Q: What does MACE-MPA-0 (machine-learned potential) give for CuLu₂O₄ (I4/mmm, no. 139)?
A: The polycrystalline shear modulus in the Voigt-Reuss-Hill approximation is 54.80 GPa, the isotropic Young's modulus in the Voigt–Reuss–Hill (VRH) scheme is 147.6 GPa, the elastic stiffness coefficient c11 is 305.4 GPa, the elastic stiffness coefficient c12 is 166.2 GPa, the elastic stiffness coefficient c13 is 58.27 GPa and the elastic stiffness coefficient c33 is 284.7 GPa.

Task: estimate the r2SCAN meta-GGA result for Ir2AlGa (Fm-3m).
Answer: polycrystalline shear modulus in the Voigt-Reuss-Hill approximation 74.43 GPa, isotropic Young's modulus in the Voigt–Reuss–Hill (VRH) scheme 203.3 GPa, elastic stiffness coefficient c11 303.6 GPa, elastic stiffness coefficient c12 226.6 GPa, elastic stiffness coefficient c44 115.5 GPa and Hill-averaged Poisson ratio 0.366

Task: estimate the EAM (force field) result for Cu₂Fe₃ (R3̄m, no. 166) (remark: not the ground state).
Answer: polycrystalline shear modulus in the Voigt-Reuss-Hill approximation 33.22 GPa, isotropic Young's modulus in the Voigt–Reuss–Hill (VRH) scheme 91.38 GPa, elastic stiffness coefficient c11 204.7 GPa, elastic stiffness coefficient c12 95.98 GPa, elastic stiffness coefficient c13 68.51 GPa and elastic stiffness coefficient c33 226.0 GPa

Q: What does PET-OMAD-S (machine-learned potential) give for MoNb₂ZrB₄ (R3̄m, no. 166)?
A: The polycrystalline shear modulus in the Voigt-Reuss-Hill approximation is 131.8 GPa, the isotropic Young's modulus in the Voigt–Reuss–Hill (VRH) scheme is 323.2 GPa, the elastic stiffness coefficient c11 is 359.4 GPa, the elastic stiffness coefficient c12 is 101.9 GPa, the elastic stiffness coefficient c13 is 131.9 GPa and the elastic stiffness coefficient c33 is 319.4 GPa.

Task: estimate the GAM result for PbCdMg₃SeTe₄ (Cm, no. 8).
Answer: polycrystalline shear modulus in the Voigt-Reuss-Hill approximation 8.05 GPa, isotropic Young's modulus in the Voigt–Reuss–Hill (VRH) scheme 22.14 GPa, Hill-averaged Poisson ratio 0.374, longitudinal acoustic velocity (polycrystalline average) 3.030 km s⁻¹ and aggregate shear-wave velocity VS 1.359 km s⁻¹

Q: What does MACE-MPA-0 (machine-learned potential) give for PdRu5Ge3 (Amm2)?
A: The polycrystalline shear modulus in the Voigt-Reuss-Hill approximation is 52.70 GPa, the isotropic Young's modulus in the Voigt–Reuss–Hill (VRH) scheme is 146.0 GPa, the Hill-averaged Poisson ratio is 0.385, the longitudinal acoustic velocity (polycrystalline average) is 5.222 km s⁻¹, the aggregate shear-wave velocity VS is 2.257 km s⁻¹ and the Debye temperature from elastic constants is 309.2 K.

Q: What does r2SCAN meta-GGA give for rock-salt GaN (Fm-3m)?
A: The polycrystalline shear modulus in the Voigt-Reuss-Hill approximation is 162.7 GPa, the isotropic Young's modulus in the Voigt–Reuss–Hill (VRH) scheme is 399.4 GPa, the elastic stiffness coefficient c11 is 369.0 GPa, the elastic stiffness coefficient c12 is 181.3 GPa and the elastic stiffness coefficient c44 is 235.3 GPa.
In experiments on GaN (P63mc), the shear modulus is 123 GPa (isotropic average of measured elastic constants) and the Young's modulus is 320 GPa.

Task: estimate the PET-OMat-S (machine-learned potential) result for InAu₃Ag (P1̄, no. 2).
Answer: polycrystalline shear modulus in the Voigt-Reuss-Hill approximation 19.24 GPa, isotropic Young's modulus in the Voigt–Reuss–Hill (VRH) scheme 53.76 GPa, Hill-averaged Poisson ratio 0.397, longitudinal acoustic velocity (polycrystalline average) 2.888 km s⁻¹, aggregate shear-wave velocity VS 1.193 km s⁻¹ and Debye temperature from elastic constants 148.1 K

Task: estimate the MACE-MPA-0 (machine-learned potential) result for Ni₆FeCo₂ (C2/m, no. 12).
Answer: polycrystalline shear modulus in the Voigt-Reuss-Hill approximation 102.0 GPa, isotropic Young's modulus in the Voigt–Reuss–Hill (VRH) scheme 262.6 GPa, Hill-averaged Poisson ratio 0.288, longitudinal acoustic velocity (polycrystalline average) 6.245 km s⁻¹, aggregate shear-wave velocity VS 3.409 km s⁻¹ and Debye temperature from elastic constants 508.1 K

Q: What does SevenNet-l3i5 (machine-learned potential) give for AsNO (I2₁2₁2₁, no. 24) (constrained to the PNO lattice)?
A: The polycrystalline shear modulus in the Voigt-Reuss-Hill approximation is 18.92 GPa, the isotropic Young's modulus in the Voigt–Reuss–Hill (VRH) scheme is 52.36 GPa, the Hill-averaged Poisson ratio is 0.384, the longitudinal acoustic velocity (polycrystalline average) is 4.726 km s⁻¹, the aggregate shear-wave velocity VS is 2.052 km s⁻¹ and the Debye temperature from elastic constants is 294.0 K.

Q: What does PET-OMat-S (machine-learned potential) give for Pb₃MnS₂Te₂ (R3̄m, no. 166)?
A: The polycrystalline shear modulus in the Voigt-Reuss-Hill approximation is 11.35 GPa, the isotropic Young's modulus in the Voigt–Reuss–Hill (VRH) scheme is 31.49 GPa, the elastic stiffness coefficient c11 is 51.65 GPa, the elastic stiffness coefficient c12 is 45.47 GPa, the elastic stiffness coefficient c13 is 38.30 GPa and the elastic stiffness coefficient c33 is 75.75 GPa.

Task: estimate the PET-OMat-S (machine-learned potential) result for ZnCuCoTi (F4̄3m, no. 216).
Answer: polycrystalline shear modulus in the Voigt-Reuss-Hill approximation 36.46 GPa, isotropic Young's modulus in the Voigt–Reuss–Hill (VRH) scheme 100.9 GPa, elastic stiffness coefficient c11 158.0 GPa, elastic stiffness coefficient c12 137.0 GPa, elastic stiffness coefficient c44 78.09 GPa and Hill-averaged Poisson ratio 0.383

Q: What does PET-OMat-S (machine-learned potential) give for LuPt5 (P6/mmm)?
A: The polycrystalline shear modulus in the Voigt-Reuss-Hill approximation is 69.81 GPa, the isotropic Young's modulus in the Voigt–Reuss–Hill (VRH) scheme is 186.2 GPa, the elastic stiffness coefficient c11 is 271.3 GPa, the elastic stiffness coefficient c12 is 154.6 GPa, the elastic stiffness coefficient c13 is 121.2 GPa and the elastic stiffness coefficient c33 is 342.2 GPa.

Task: estimate the PET-OMat-S (machine-learned potential) result for FeCoPd6 (P4/mmm).
Answer: polycrystalline shear modulus in the Voigt-Reuss-Hill approximation 63.36 GPa, isotropic Young's modulus in the Voigt–Reuss–Hill (VRH) scheme 165.7 GPa, elastic stiffness coefficient c11 193.6 GPa, elastic stiffness coefficient c12 120.3 GPa, elastic stiffness coefficient c13 117.9 GPa and elastic stiffness coefficient c33 194.6 GPa

Task: estimate the PET-OMat-S (machine-learned potential) result for Ir₃Ru (Pm3̄m, no. 221) (constrained to the FeIr₃ lattice).
Answer: polycrystalline shear modulus in the Voigt-Reuss-Hill approximation 241.9 GPa, isotropic Young's modulus in the Voigt–Reuss–Hill (VRH) scheme 599.9 GPa, elastic stiffness coefficient c11 623.0 GPa, elastic stiffness coefficient c12 264.8 GPa, elastic stiffness coefficient c44 295.9 GPa and Hill-averaged Poisson ratio 0.240

Task: estimate the EAM (force field) result for Fe₇Co (Fm3̄m, no. 225) (remark: doubtful: the cell is unstable against strain in DFT).
Answer: polycrystalline shear modulus in the Voigt-Reuss-Hill approximation 28.85 GPa, isotropic Young's modulus in the Voigt–Reuss–Hill (VRH) scheme 79.96 GPa, elastic stiffness coefficient c11 119.4 GPa, elastic stiffness coefficient c12 115.5 GPa, elastic stiffness coefficient c44 87.00 GPa and Hill-averaged Poisson ratio 0.386

Task: estimate the r2SCAN meta-GGA result for Hg₃MgSe₃Te (P3m1, no. 156).
Answer: polycrystalline shear modulus in the Voigt-Reuss-Hill approximation 13.63 GPa, isotropic Young's modulus in the Voigt–Reuss–Hill (VRH) scheme 37.25 GPa, elastic stiffness coefficient c11 65.49 GPa, elastic stiffness coefficient c12 40.05 GPa, elastic stiffness coefficient c13 32.46 GPa and elastic stiffness coefficient c33 76.61 GPa

Q: What does PET-OMat-S (machine-learned potential) give for Pt₃Zr₂Ca (P4/mmm, no. 123)?
A: The polycrystalline shear modulus in the Voigt-Reuss-Hill approximation is 33.05 GPa, the isotropic Young's modulus in the Voigt–Reuss–Hill (VRH) scheme is 89.94 GPa, the elastic stiffness coefficient c11 is 145.8 GPa, the elastic stiffness coefficient c12 is 94.84 GPa, the elastic stiffness coefficient c13 is 78.07 GPa and the elastic stiffness coefficient c33 is 176.5 GPa.

Q: What does MACE-MPA-0 (machine-learned potential) give for SnCd₂GeP₄ (Ama2, no. 40)?
A: The polycrystalline shear modulus in the Voigt-Reuss-Hill approximation is 16.40 GPa, the isotropic Young's modulus in the Voigt–Reuss–Hill (VRH) scheme is 44.82 GPa, the Hill-averaged Poisson ratio is 0.366, the longitudinal acoustic velocity (polycrystalline average) is 4.193 km s⁻¹, the aggregate shear-wave velocity VS is 1.926 km s⁻¹ and the Debye temperature from elastic constants is 219.9 K.

Q: What does BEEF-vdW give for Ca3PBrCl2 (P4/mmm)?
A: The polycrystalline shear modulus in the Voigt-Reuss-Hill approximation is 25.81 GPa, the isotropic Young's modulus in the Voigt–Reuss–Hill (VRH) scheme is 62.94 GPa, the elastic stiffness coefficient c11 is 82.73 GPa, the elastic stiffness coefficient c12 is 12.27 GPa and the elastic stiffness coefficient c13 is 14.08 GPa.

Task: estimate the MACE-MPA-0 (machine-learned potential) result for InMoO₄ (Cmmm, no. 65).
Answer: polycrystalline shear modulus in the Voigt-Reuss-Hill approximation 70.01 GPa, isotropic Young's modulus in the Voigt–Reuss–Hill (VRH) scheme 185.4 GPa, Hill-averaged Poisson ratio 0.324, longitudinal acoustic velocity (polycrystalline average) 6.696 km s⁻¹, aggregate shear-wave velocity VS 3.413 km s⁻¹ and Debye temperature from elastic constants 488.6 K

Task: estimate the Stillinger-Weber (force field) result for Zn₂HgCdTe₄ (Amm2, no. 38) (ordered Cm structure with 46% unlike-atom pairs).
Answer: polycrystalline shear modulus in the Voigt-Reuss-Hill approximation 19.15 GPa, isotropic Young's modulus in the Voigt–Reuss–Hill (VRH) scheme 50.80 GPa, maximum phonon frequency at Γ (simulation cell) 266.0 cm^-1, total energy with respect to the Pm configuration with 46% unlike-atom pairs 2.878 meV atom⁻¹, Hill-averaged Poisson ratio 0.327 and longitudinal acoustic velocity (polycrystalline average) 3.409 km s⁻¹

Task: estimate the PET-OMAD-S (machine-learned potential) result for Cd₄Ag₅ (I4/mmm, no. 139).
Answer: polycrystalline shear modulus in the Voigt-Reuss-Hill approximation 23.45 GPa, isotropic Young's modulus in the Voigt–Reuss–Hill (VRH) scheme 65.27 GPa, Hill-averaged Poisson ratio 0.391, longitudinal acoustic velocity (polycrystalline average) 3.599 km s⁻¹, aggregate shear-wave velocity VS 1.520 km s⁻¹ and Debye temperature from elastic constants 195.3 K

Task: estimate the PET-OMat-S (machine-learned potential) result for Al₇P₄Sb₃ (R3, no. 146).
Answer: polycrystalline shear modulus in the Voigt-Reuss-Hill approximation 37.86 GPa, isotropic Young's modulus in the Voigt–Reuss–Hill (VRH) scheme 95.11 GPa, elastic stiffness coefficient c11 122.2 GPa, elastic stiffness coefficient c12 39.83 GPa, elastic stiffness coefficient c13 32.17 GPa and elastic stiffness coefficient c33 132.1 GPa

Task: estimate the BEEF-vdW result for SnCs₂Cl₄I₂ (I4/mmm, no. 139).
Answer: polycrystalline shear modulus in the Voigt-Reuss-Hill approximation 4.95 GPa, isotropic Young's modulus in the Voigt–Reuss–Hill (VRH) scheme 12.70 GPa, elastic stiffness coefficient c11 17.01 GPa, elastic stiffness coefficient c12 5.73 GPa and elastic stiffness coefficient c13 7.64 GPa

Task: estimate the PET-OMat-S+D3(BJ) (machine-learned potential) result for YSc₅N₆ (P4/mmm, no. 123).
Answer: polycrystalline shear modulus in the Voigt-Reuss-Hill approximation 151.3 GPa, isotropic Young's modulus in the Voigt–Reuss–Hill (VRH) scheme 359.5 GPa, elastic stiffness coefficient c11 395.2 GPa, elastic stiffness coefficient c12 89.69 GPa, elastic stiffness coefficient c13 90.59 GPa and elastic stiffness coefficient c33 398.6 GPa

Task: estimate the MACE-MPA-0 (machine-learned potential) result for Li₂Au₂La (I4/mmm, no. 139).
Answer: polycrystalline shear modulus in the Voigt-Reuss-Hill approximation 16.69 GPa, isotropic Young's modulus in the Voigt–Reuss–Hill (VRH) scheme 44.66 GPa, elastic stiffness coefficient c11 67.66 GPa, elastic stiffness coefficient c12 42.76 GPa, elastic stiffness coefficient c13 33.49 GPa and elastic stiffness coefficient c33 61.04 GPa

Q: What does PET-OMat-S (machine-learned potential) give for CoMoZr₄ (I422, no. 97)?
A: The polycrystalline shear modulus in the Voigt-Reuss-Hill approximation is 7.51 GPa, the isotropic Young's modulus in the Voigt–Reuss–Hill (VRH) scheme is 22.00 GPa, the elastic stiffness coefficient c11 is 129.6 GPa, the elastic stiffness coefficient c12 is 119.7 GPa, the elastic stiffness coefficient c13 is 89.66 GPa and the elastic stiffness coefficient c33 is 121.6 GPa.

Q: What does BEEF-vdW give for LaBi2O4I (P4/mmm)?
A: The polycrystalline shear modulus in the Voigt-Reuss-Hill approximation is 29.38 GPa, the isotropic Young's modulus in the Voigt–Reuss–Hill (VRH) scheme is 75.39 GPa, the elastic stiffness coefficient c11 is 133.6 GPa, the elastic stiffness coefficient c12 is 61.71 GPa and the elastic stiffness coefficient c13 is 26.32 GPa.

Q: What does PET-OMat-S (machine-learned potential) give for Ga₃In₄P₆Sb (R3m, no. 160)?
A: The polycrystalline shear modulus in the Voigt-Reuss-Hill approximation is 32.64 GPa, the isotropic Young's modulus in the Voigt–Reuss–Hill (VRH) scheme is 82.57 GPa, the elastic stiffness coefficient c11 is 105.9 GPa, the elastic stiffness coefficient c12 is 36.58 GPa, the elastic stiffness coefficient c13 is 30.26 GPa and the elastic stiffness coefficient c33 is 120.9 GPa.

Task: estimate the PET-MAD-S 1.6 (machine-learned potential) result for Sc6Zn4CdSi (Cmmm).
Answer: polycrystalline shear modulus in the Voigt-Reuss-Hill approximation 42.15 GPa, isotropic Young's modulus in the Voigt–Reuss–Hill (VRH) scheme 106.8 GPa, Hill-averaged Poisson ratio 0.266, longitudinal acoustic velocity (polycrystalline average) 5.189 km s⁻¹, aggregate shear-wave velocity VS 2.928 km s⁻¹ and Debye temperature from elastic constants 364.0 K

Q: What does PET-OMAD-S+D3(BJ) (machine-learned potential) give for Zn₅MgS₃Te₃ (P3m1, no. 156)?
A: The polycrystalline shear modulus in the Voigt-Reuss-Hill approximation is 23.94 GPa, the isotropic Young's modulus in the Voigt–Reuss–Hill (VRH) scheme is 63.63 GPa, the elastic stiffness coefficient c11 is 96.30 GPa, the elastic stiffness coefficient c12 is 49.32 GPa, the elastic stiffness coefficient c13 is 39.43 GPa and the elastic stiffness coefficient c33 is 108.6 GPa.